Calculated properties

According to LDA, titanium oxyfluoride (space group P4/mmm, tetragonal) (4.5 GPa) has a hole mass (harmonic mean over directions) of 0.547 m_e.

According to PBE, ordered Ta₀.₅Nb₁.₅CN (space group Pmm2, orthorhombic) (-2.25% biaxial strain in (100), no Poisson relaxation) has a mean distance to the nearest neighbour of 2.175 Å, a shortest distance from C to its first shell of neighbours of 2.174 Å and a longest distance from C to its first shell of neighbours of 2.198 Å.

According to rigid-ion Morse (force field), magnesium metasilicate (space group C2/m, monoclinic) has a lowest optical phonon at the zone centre (negative if imaginary) of -166.8 cm⁻¹.

According to PBE, ordered CdS₀.₅Se₀.₅ (space group P4/mmm, tetragonal) has a volume of 22.3 Å³ per atom.

At the PBEsol level, Sr2RuGeO6 (space group I4/m) shows a density of states within about 0.2 eV of the Fermi level of 0.424 states/eV per atom, a spin polarisation near the Fermi level of -91.01 % and a largest spin moment on one atom of 1.315 μB.

According to vdW-DF-cx, Sc5AlN6 (space group P31m) has a hole mass (harmonic mean over directions) of 0.376 m_e.

At the HSE06 level, ordered InP₀.₅As₀.₂₅Sb₀.₂₅ (space group P4̄m2, tetragonal) ((001) biaxial strain, ε = -0.75%) shows a calculated smallest direct gap of 0.420 eV.

At the PBEsol level, Hf5Co4Ni (space group P4/mmm) (+3% biaxial strain in the (001) plane, other dimensions held) shows a mean distance to the nearest neighbour of 2.743 Å, a shortest distance from Co to its first shell of neighbours of 2.738 Å and a longest distance from Co to its first shell of neighbours of 2.749 Å.

At the RPBE level, wurtzite GaN (space group P63mc) (remark: without LO-TO splitting) shows a highest zone-center phonon frequency of 662 cm⁻¹. When it is measured, the highest zone-centre phonon is 692 cm⁻¹ (300 K, inelastic x-ray scattering).

At the GLLB-SC level, GaAl2As3 (space group Imm2) (at 6 GPa) shows a calculated smallest direct gap of 2.600 eV.

At the PET-OMat-S (machine-learned potential) level, CoNi₂TeO₆ (space group R3, rhombohedral) ((0001) biaxial strain, ε = -1.5%) shows an energy relative to the unstrained cell of 4.734 meV/atom and a mean in-plane stress, positive in tension of -4.613 GPa.

According to LDA+SOC, ordered Cd₀.₂₅Zn₀.₇₅S (space group Pm, monoclinic) ((100) biaxial strain, ε = -2.4%) has a calculated band gap of 1.50 eV. In the lab, Cd0.25Zn0.75S (alloy, P63mc) shows a band gap of 3.2 eV (film, optical absorption).

At the PBEsol level, ordered Ta₀.₄Nb₀.₆C (space group R3̄m, rhombohedral) shows a volume of 11.0 Å³ per atom.

According to PBE+D3, ilmenite-type silver bismuthate has a volume of 15.1 Å³ per atom. Experiment gives it a volume of 14.81 Å³/atom (diffraction).

At the PBEsol level, Sr₂TiRuO₆ (space group I4/m, tetragonal) shows a density of states within about 0.2 eV of the Fermi level of 0.548 states/eV per atom.

At the CHGNet 0.3.0 (machine-learned potential) level, ordered CdTe₀.₅Se₀.₅ (space group P4̄m2, tetragonal) (-4.5% biaxial strain in (001), no Poisson relaxation) shows an energy relative to the unstrained cell of 36.52 meV/atom and a mean in-plane stress, positive in tension of -4.382 GPa.

According to BLYP, cubic perovskite potassium niobate (remark: doubtful) has a mean electron effective mass of 0.40 electron masses.

At the PET-OMAD-S+D3(BJ) (machine-learned potential) level, Mg₃STe₂ (space group P3m1, trigonal) shows a formation energy of -0.95 eV per atom.

According to PBE, MnFePt (space group Fmm2, orthorhombic) has a lattice constant a of 3.792 Å, a lattice constant b of 3.830 Å, a lattice constant c of 10.78 Å, a density of 12.98 g/cm³, a mean distance to the nearest neighbour of 2.559 Å and a shortest distance from Fe to its first shell of neighbours of 2.507 Å.

According to PBEsol, ordered Hf₀.₅Ti₀.₅O₂ (space group I4̄m2, tetragonal) has a volume of 12.6 Å³ per atom.

According to r2SCAN, PdMoTe₄ (space group P3̄m1, trigonal) has a density of states within about 0.2 eV of the Fermi level of 0.575 states/eV per atom.

According to PBE, ordered Si₀.₅Ge₂.₅N₄ (space group I4̄, tetragonal) ((001) biaxial strain, ε = +2%) (remark: doubtful) has a hole mass (harmonic mean over directions) of 1.588 m_e.

According to PBEsol, TaVN₂ (space group P6̄, hexagonal) ([11̄00]–[112̄0] shear strain: +5.4%) has a calculated band gap of 0.00 eV.

According to GW (G0W0@PBE), ordered Ga₀.₇₅Al₀.₂₅P₀.₇₅Sb₀.₂₅ (space group Pmm2, orthorhombic) has a calculated smallest direct gap of 1.392 eV.